Calculated properties

At the DFT (r2SCAN) level, MgCd2Se2Te in P3m1 shows a calculated smallest direct gap of 0.925 eV.
According to DFT (r2SCAN), O at the N position (next to 4 Al and 2 Ga) in Ga2Al5N7 in C2/m (1 in 21) has a unit-cell edge length a of 9.202 angstrom, a b-axis length of 4.088 angstrom, a c of 6.532 angstrom, a ⟨dNN⟩ (dopant site, 6-fold coordination) of 2.130 angstrom and a per-atom volume change ΔV/V0 of 1.393 %.
According to hybrid DFT (HSE06), Hf2Zr2CoRuSi4 in Cm has a D(E) averaged from about 0.4 eV below to about 0.4 eV above EF of 0.399 states/eV per atom.
According to DFT (r2SCAN), the (110) LaYInGa surface in F-43m (5.3 Å film) has a work function φ of 3.10 eV.
According to DFT (LDA), a neutral As vacancy (site 1 of 2) in In5N2PAs2 in Cm (30-atom cell, from the pure elements) (remark: doubtful: it includes the strain energy of another functional's geometry) has an E_form of 0.95 eV.
According to DFT-PBEsol, neutral C on the N site in Ta6CN2 in P-3m1 (36-atom cell) has a D(E) averaged from about 0.4 eV below to about 0.4 eV above EF of 0.366 states/eV per atom.
At the PET-OMAD-S (machine-learned potential) level, Sb at the Mo position in W2TiMoS8 in P3m1 (1 in 4) (remark: doubtful: it includes the strain energy of another functional's geometry) shows a ΔE_sub of 5.38 eV.
According to PBEsol+DMFT, Al at the Fe position in FeIr4 in C2/m (1 in 6) has a largest long-lived d-shell local moment in the paramagnetic state of 1.767 Bohr magnetons and a maximum instantaneous local moment of a d shell of 2.388 Bohr magnetons.
According to HISS, Mn at the Au position in NbAu2 in P6/mmm (1 in 18) (remark: doubtful) has a total spin magnetic moment of the cell of 3.038 Bohr magnetons.
According to r2SCAN+D3(BJ), CaAlSiN3 in P2_1 has a hole effective mass (harmonic mean over directions) of 1.699 mₑ.
According to DFT (LDA), Pb at the Al position in Al2C in P-3m1 (1 in 18) (remark: doubtful: it includes the strain energy of another functional's geometry) has a ΔE_sub of 2.73 eV.
According to DFT (LDA), hcp Co in P63/mmc has a volume of 10.0 Å^3/atom. Experiment gives it a volume of 11.08 Å³/atom (diffraction).
At the PBEsol+D3 level, the (100) surface of InAlSb2 in P-4m2 (11.2 Å film) (remark: doubtful: it includes the strain energy of another functional's geometry) shows an E_surf of 0.69 J/m2.
According to MACE-MPA-0 (machine-learned potential), LaYO3 in R-3 has a C44 of 45.90 GPa, a Poisson's ratio (Voigt–Reuss–Hill average) of 0.321, a polycrystalline longitudinal sound velocity of 5.663 km s⁻¹, a transverse wave speed cT in a polycrystalline solid of 2.906 km s⁻¹ and a θD from elastic constants of 381.7 K.
According to DFT (r2SCAN), Ti4V3C2N5 in P-1 has a D(E) averaged from about 0.4 eV below to about 0.4 eV above EF of 0.467 states/eV per atom.
At the DFT (r2SCAN) level, the (100) MoRu2Ni surface in Imm2 (8.1 Å film) shows a D(E) averaged from about 0.2 eV below to about 0.2 eV above EF of 1.128 states/eV per atom.
According to DFT-PBEsol, a neutral Zn vacancy (site 1 of 3) in MgZnO2 in Pmm2 (32-atom cell) has a total spin magnetic moment of the cell of 2 Bohr magnetons and a largest local spin magnetic moment μ_spin of 0.345 Bohr magnetons.
At the PBEsol+SOC level, a slab model of the (001) surface of Ti2Co (about 10 Å thick ({100} on the underlying cubic axes)) shows a work function φ of 4.19 eV.
At the DFT (r2SCAN) level, Bi substituting for Ge (5-fold site) in La3Pd4Ge4 in C2/m (1 in 12) shows a ΔE_sub of 0.60 eV.
At the OFR2 level, Y4Ni2SiGe3 in Cm (remark: doubtful: it includes the strain energy of another functional's geometry) shows a formation enthalpy of -0.87 eV per atom.
At the DFT (LDA) level, K at the Sr position (site 2 of 2) in BaSr2Cu in R3m (1 in 14) shows a D(E) averaged from about 0.4 eV below to about 0.4 eV above EF of 1.058 states/eV per atom.
According to hybrid DFT (HSE06), BaCaAg2Zn2 in P-3m1 has a D(E) averaged from about 0.2 eV below to about 0.2 eV above EF of 0.517 states/eV per atom.
According to DFT-PBEsol, KRbSe2O8F2 in P1 has a formation enthalpy of -0.91 eV per atom.
According to DFT (r2SCAN), AgCuSb in I4/mmm has a unit-cell edge length a of 4.227 angstrom, a c of 12.66 angstrom, a crystallographic density Dx of 8.610 g cm⁻³, a mean NN distance of 2.726 angstrom and a min. internuclear distance of 2.713 angstrom.